Simulation summary

orthorhombic perovskite BaTiO3 by HSE06 → computed widest gap near the Fermi level 3.853 eV, computed gap between filled and empty levels 3.853 eV; vs lab value: BaTiO3 (tetragonal, P4mm): band gap = 3.2 eV
MgZn2WO6 (space group R3), neutral Zn vacancy (6-fold site), 40-atom cell by r2SCAN0 → computed widest gap near the Fermi level 3.816 eV, computed gap between filled and empty levels 0.738 eV, net spin moment of the cell 2 μB, largest spin moment on one atom 0.257 μB
perovskite YGaO3 (space group Pnma), Zn substituting for Ga, 1 in 8 by r2SCAN+D3(BJ) → computed widest gap near the Fermi level 4.296 eV, computed gap between filled and empty levels 0.034 eV
chalcopyrite CdGeP2 (space group I-42d), substitutional selenium impurity at the cadmium site (SeCd), site fraction 1/10 by HISS → computed widest gap near the Fermi level 1.990 eV, computed gap between filled and empty levels 1.990 eV; vs lab value: undoped CdGeP2 (I-42d): band gap = 1.8 eV
Zn3S2Se (space group Pm), neutral Zn vacancy (site 6 of 6), 24-atom cell by HSE06 → computed widest gap near the Fermi level 2.863 eV, computed gap between filled and empty levels 0.000 eV
Na2MgC2O6 (space group R-3), substitutional silicon impurity at the carbon site (SiC), site fraction 1/8 by HSE06 → computed widest gap near the Fermi level 6.422 eV, computed gap between filled and empty levels 6.422 eV
KBa4Bi3O (space group I4/mcm) by r²SCAN → computed widest gap near the Fermi level 1.069 eV, computed gap between filled and empty levels 1.069 eV
PdBi2MnO6 (space group R3), substitutional iron impurity at the manganese site (FeMn), site fraction 1/4 by HSE06 (remark: not the ground state; doubtful: the moment doesn't fit the electron count, so bands are partly filled on this k-mesh) → computed widest gap near the Fermi level 0.213 eV, computed gap between filled and empty levels 0.000 eV, net spin moment of the cell 10 μB, largest spin moment on one atom 4.091 μB
Sn2Ge6SeTe7 (space group P1) by LDA → computed widest gap near the Fermi level 0.358 eV, computed gap between filled and empty levels 0.358 eV
Rb2AgAuH6 (space group I4/mmm), neutral Ag vacancy, 40-atom cell by HLE16 → computed widest gap near the Fermi level 1.483 eV, computed gap between filled and empty levels 0.000 eV
Sn3GeS3Se5 (space group P3m1) by HSE06 → computed widest gap near the Fermi level 0.734 eV, computed gap between filled and empty levels 0.734 eV
K3ReH6 (space group Fm-3m) by PBEsol → computed widest gap near the Fermi level 1.863 eV, computed gap between filled and empty levels 0.000 eV
thortveitite-type In2Ge2O7 by HSE06 → computed widest gap near the Fermi level 3.891 eV, computed gap between filled and empty levels 3.891 eV; vs lab value: band gap = 4.43 eV
ZrBr2Cl (space group Amm2), neutral chlorine monovacancy (VCl), supercell of 32 atoms by HSE06+D3(BJ) → computed widest gap near the Fermi level 0.229 eV, computed gap between filled and empty levels 0.000 eV
FeB2O4 (space group C2/c) by HSE06 (remark: not the ground state) → computed widest gap near the Fermi level 2.928 eV, computed gap between filled and empty levels 2.928 eV, largest spin moment on one atom 3.633 μB
Rb2CdSe2O6 (space group R-3m) by r²SCAN → computed widest gap near the Fermi level 4.460 eV, computed gap between filled and empty levels 4.460 eV; vs lab value: band gap = 4.75 eV (powder, UV-vis diffuse reflectance)
Tl2SeBr6 (space group I4/m), neutral selenium monovacancy (VSe), supercell of 36 atoms by DSH → computed widest gap near the Fermi level 2.633 eV, computed gap between filled and empty levels 2.633 eV
Sr2H3NO6 (space group P-62m) by HISS → computed widest gap near the Fermi level 5.891 eV, computed gap between filled and empty levels 5.891 eV
6H-ZnS, substitutional antimony impurity at the sulfur site (SbS) (site 1 of 3), site fraction 1/24 by HSE06 (remark: doubtful: the run may have ended in a false, metastable or unconverged electronic or spin state) → computed widest gap near the Fermi level 1.801 eV, net spin moment of the cell 0.000 μB, largest spin moment on one atom 0.000 μB; vs lab value: undoped ZnS (6H, P63mc): band gap = 3.84 eV
Mg2SnSiN4 (space group I-42m) by HSEsol → computed widest gap near the Fermi level 2.620 eV, computed gap between filled and empty levels 2.620 eV
In4Al3Sb7 (space group Imm2), substitutional lead impurity at the indium site (PbIn) (site 2 of 2), site fraction 1/8 by HSE06 → computed widest gap near the Fermi level 0.367 eV, computed gap between filled and empty levels 0.000 eV
Cd8S7Se (space group Pmm2), neutral sulfur monovacancy (VS) (site 2 of 5), supercell of 32 atoms by HSE12 → computed widest gap near the Fermi level 2.230 eV, computed gap between filled and empty levels 2.230 eV
Tl2Hg3Se4 (space group C2/c), neutral mercury antisite on the thallium site (HgTl), supercell of 36 atoms by r2SCAN+SOC → computed widest gap near the Fermi level 0.910 eV, computed gap between filled and empty levels 0.000 eV; vs lab value: undoped Tl2Hg3Se4 (C2/c): optical gap = 1.57 eV (at an unstated temperature)
AgH4WNS4 (space group I-4), Se substituting for N, 1 in 4 by r2SCAN+D3(BJ) → computed widest gap near the Fermi level 1.472 eV, computed gap between filled and empty levels 0.134 eV
Sr2VN3 (space group C2/c), Sn substituting for V, 1 in 4 by HSE06 → computed widest gap near the Fermi level 2.084 eV, computed gap between filled and empty levels 0.394 eV, net spin moment of the cell 1 μB, largest spin moment on one atom 0.337 μB
CsCu3S2 (space group P-3m1), Se substituting for S, 1 in 12 by HSE06 → computed widest gap near the Fermi level 2.849 eV, computed gap between filled and empty levels 2.849 eV
CdSiAsP (space group I2_12_12_1) by HSE06 → computed widest gap near the Fermi level 1.871 eV, computed gap between filled and empty levels 1.871 eV
K2WO3S (space group C2/m), neutral oxygen monovacancy (VO) (2-fold site), supercell of 28 atoms by HSE06 → computed widest gap near the Fermi level 2.749 eV, computed gap between filled and empty levels 2.749 eV
wurtzite InP, substitutional gold impurity at the indium site (AuIn), site fraction 1/18 by HSE06 → computed widest gap near the Fermi level 1.010 eV, computed gap between filled and empty levels 0.000 eV; vs lab value: InP (P63mc): band gap = 1.42 eV (nanostructure, 300 K, photoluminescence)
SnGeSi12 (space group R3m), neutral Si-on-Sn antisite, 56-atom cell by r²SCAN → computed widest gap near the Fermi level 0.331 eV, computed gap between filled and empty levels 0.331 eV
zircon-type ZrSiO4, substitutional carbon impurity at the oxygen site (CO), site fraction 1/24 by r2SCAN0 → computed widest gap near the Fermi level 4.072 eV, computed gap between filled and empty levels 4.072 eV, net spin moment of the cell 2 μB, largest spin moment on one atom 0.941 μB; vs lab value: undoped ZrSiO4 (body-centred tetragonal, I41/amd): band gap = 6.5 eV (approximate experimental value)
In4Ga2PAs5 (space group P1) by HSE06 → computed widest gap near the Fermi level 0.655 eV, computed gap between filled and empty levels 0.655 eV